L21 MnCo$_{2}$Al; optB88-vdW; total magnetic moment per atom: 1.00 μB/atom [measured: net moment = 1 μB/atom (at 4.2 K, by magnetometry, on a polycrystal)]
FePd$_{2}$Cu (I4/mmm), AFM ↑↑↓↓; DFT (PBEsol); total magnetic moment per atom: 0.00 μB/atom